Simulation summary

Calculations on CaMg5Ga2 [Immm] with DFT-r2SCAN yield a density of states within about 0.4 eV of the Fermi energy of 0.350 states/eV per atom. With DFT-PBEsol, we obtain for Ba2Sr4Bi3O2 [I4/mmm, #139] a unit-cell parameter a of 5.052 angstrom, a unit cell dimension c of 27.40 angstrom, a density ρ of 6.096 g/cc, an avg. NN distance rNN of 2.800 angstrom and a closest atom–atom distance of 2.526 angstrom. With DFT-PBEsol, we obtain for a slab cut parallel to the (010) plane of Hf5TaC6 (approximately 15 Å thick, {110} in cubic notation) a unit-cell parameter a of 5.601 angstrom, a length of lattice vector b of 5.604 angstrom, an avg. NN distance rNN of 2.222 angstrom and an out-of-plane distance between the outermost atoms of 12.75 angstrom. With DFT-r2SCAN, we obtain for the (010) facet of YNiZn3 [P21/m, #11] (8.0 Å thick film) a density of states within about 0.2 eV of the Fermi energy of 0.541 states/eV per atom. With SevenNet-0 (machine-learned potential), we obtain for MgLaYAg [P4mm] a V/N of 27.7 Å³/atom. Calculations on Mo substituting for Ge (site 2 of 3) in triclinic CaGe2O5 (site fraction 1/12) with r2SCAN+rVV10 yield a total spin magnetic moment of the cell of 2 Bohr magnetons and a highest spin moment of any atom of 1.178 Bohr magnetons. With DFT-PBEsol, we obtain for In substituting for Al in tetragonal Pt3Al [P4/mbm, #127] (site fraction 1/8) a density of states within about 0.4 eV of the Fermi energy of 0.569 states/eV per atom. With MACE-MPA-0+D3(BJ) (machine-learned potential), we obtain for Cd substituting for In (site 1 of 2) in In4GaAlAs6 [C222] (1 in 8) an energy of substitution of 0.35 eV. With DFT-r2SCAN, we obtain for C substituting for N in ZrNb2N3 [R32] (4.17% C) a density of states within about 0.4 eV of the Fermi energy of 0.338 states/eV per atom. Calculations on the neutral Al vacancy (next to 4 Al, 2 Ir and 6 Pt) in IrPt2Al3 [I4/mmm, #139] (24-atom supercell, referenced to the pure elements) with DFT-HSE06 (remark: doubtful: it includes the strain energy of another functional's geometry) yield a defect formation enthalpy ΔHf of 1.93 eV. Calculations on ordered InTe0.75S0.25 [Pm, #6] with DFT-HSE06 (remark: doubtful: it includes the strain energy of another functional's geometry) yield a mixing energy relative to InS and InTe in the Pnnm structure of 16.61 meV atom⁻¹. Calculations on Ir substituting for Ti (next to 9 Pd and 5 Ti) in Ti3Pd5 [P4/mmm, #123] (site fraction 1/12) with DFT-r2SCAN yield a density of states within about 0.4 eV of the Fermi energy of 0.628 states/eV per atom. Calculations on CaHfN2 [R-3m, #166] with r2SCAN+D3(BJ)-ATM yield a calculated maximum gap around the Fermi energy of 0.851 eV and a calculated energy gap between occupied and unoccupied states of 0.851 eV. With DFT-HSE06, we obtain for the (001) surface of Hf3CoGe2 [Pnma] (10.3 Å film) (remark: doubtful: it includes the strain energy of another functional's geometry) an E_surf of 1.94 J/m^2. Calculations on face-centered cubic zirconium with r2SCAN-L yield a V/N of 23.4 Å³/atom. As measured, Zr (Im-3m) has a volume of 23.72 Å³/atom (diffraction). Calculations on the (11-20) facet of CaAu2Al [R-3m, #166] (8.9 Å thick film) with DFT-r2SCAN yield a work function φ of 4.02 eV.